DFT results

Calculations on a neutral Se-on-Au antisite defect in Au1 K3 Se2 (R$\bar{3}$c) (24-atom supercell, elemental reference states) with LDA (remark: doubtful: it includes the strain energy of another functional's geometry) yield a defect formation enthalpy ΔH$_f$ of 0.30 eV.
Calculations on orthorhombic ZnSnN$_2$ (Pna2$_1$) with AM05 (remark: doubtful: it includes the strain energy of another functional's geometry) yield an enthalpy of formation of -0.10 eV per atom.
Calculations on Fe1 Ni6 Pt5 (Immm) with PBEsol yield an average volume per atom of 12.6 Å3/atom.
Calculations on a neutral La-site vacancy in Cu1 La1 O1 Te1 (P4/nmm) (32 atoms/cell) with PBEsol yield a calculated largest E$_g$ near the Fermi energy of 1.440 eV and a calculated gap between the highest occupied and lowest unoccupied levels of 0.000 eV. As measured, undoped Cu1 La1 O1 Te1 (P4/nmm) has a band gap of 2.29 eV (powder, 293 K, diffuse reflectance).
With vdW-DF2, we obtain for a neutral N-site vacancy (site 1 of 3) in Ga2 In3 N5 (Imm2) (30-atom supercell, elemental reference states) (remark: doubtful: it includes the strain energy of another functional's geometry) a defect formation enthalpy ΔH$_f$ of 2.00 eV.
With r2SCAN+SOC, we obtain for Cu1 Mg1 Y1 (P$\bar{6}$2m) a N(E) within ~0.4 eV of E$_F$ of 0.796 states/eV per atom.
With PBEsol, we obtain for a (11$\bar{2}$0)-oriented surface of C1 Mo1 Nb1 Ru1 (P$\bar{6}$m2) (4.5-Å-thick slab) a work function φ of 4.04 eV.
Calculations on Bi substituting for As (site 2 of 2) in In7P2As2Sb3 (Cm) (1 in 6) with MACE-MPA-0 (machine-learned potential) yield a substitution energy E$_{sub}$ of 0.70 eV.
With PBEsol, we obtain for a (10-10) film of Pt1 Sr1 Zn1 (about 12 Å thick, orientation given in the ordered crystal's axes, with calcium in place of the outermost strontium) a calculated electronic band gap of 0.00 eV.
Calculations on a substitutional Zn dopant (site 1 of 2) in ST12 Ge (1/48 substitution) with LDA (remark: doubtful: it includes the strain energy of another functional's geometry) yield a substitution energy E$_{sub}$ of 1.30 eV.
With HSE12, we obtain for a (110)-oriented surface of In1 La2 Zn1 (P4/mmm) (8.0-Å-thick slab) a work function φ of 3.22 eV.
With r2SCAN+rVV10, we obtain for C substituting for P in Fr1 Na2 P1 (Pmmn) (1/8 substitution) a M$_{tot}$ per cell of 1.074 Bohr magnetons and a maximum local spin moment of 0.744 Bohr magnetons.
Calculations on Ta substituting for Ge in Ge1 Ni2 (P6$_3$/mmc) (25% Ta-doped) with PBEsol yield a N(E) within ~0.4 eV of E$_F$ of 0.651 states/eV per atom.
With HISS, we obtain for a neutral Nb-site vacancy (site 1 of 4) in N7 Nb4 Zr3 (Cm) (42 atoms/cell) a N(E) within ~0.4 eV of E$_F$ of 0.230 states/eV per atom.
With PET-OMAD-S (machine-learned potential), we obtain for a neutral Sc-site vacancy in Bi1 Sb1 Sc2 (R$\bar{3}$m) (28-atom supercell, elemental reference states) a defect formation enthalpy ΔH$_f$ of 3.29 eV.
Calculations on Bi substituting for Sn in PbSnO3 (R-3) (1 in 8) with BEEF-vdW yield a M$_{tot}$ per cell of 0.999 Bohr magnetons and a maximum local spin moment of 0.180 Bohr magnetons.
With r2SCAN+SOC, we obtain for Hf1 N4 Nb1 Zr2 (R3m) a N(E) within ~0.2 eV of E$_F$ of 0.354 states/eV per atom.
With r2SCAN, we obtain for a (10$\bar{1}$0)-oriented surface of Co5 Mo1 (P$\bar{6}$2m) (7.5-Å-thick slab) a calculated electronic band gap of 0.00 eV.
Calculations on a (010)-oriented surface of Pt1 Y6 Zn5 (Cmmm) (14.9-Å-thick slab) with PBEsol yield a surface energy per unit area of 1.20 J m⁻².
With vdW-DF2, we obtain for a (100)-oriented surface of As4 Be1 Sn2 Zn1 (I$\bar{4}$2m) (14.4-Å-thick slab) a CBM depth below vacuum of 4.59 eV.
Calculations on Cu3 Ni2 Pt1 (P$\bar{6}$m2) with SevenNet-0 (machine-learned potential) yield an enthalpy of formation of 0.00 eV per atom.
With MS1, we obtain for Si substituting for As in As1 Fr1 K2 (Fm$\bar{3}$m) (1/8 substitution) (remark: doubtful: it includes the strain energy of another functional's geometry) a substitution energy E$_{sub}$ of 2.74 eV.
With HSE06, we obtain for Li substituting for Hg in HgZn3Se4 (P3m1) (1 in 4) a calculated largest E$_g$ near the Fermi energy of 1.580 eV and a calculated gap between the highest occupied and lowest unoccupied levels of 0.000 eV.
With r2SCAN, we obtain for trilayer nickelate La$_4$Ni$_3$O$_8$ a N(E) within ~0.4 eV of E$_F$ of 0.230 states/eV per atom.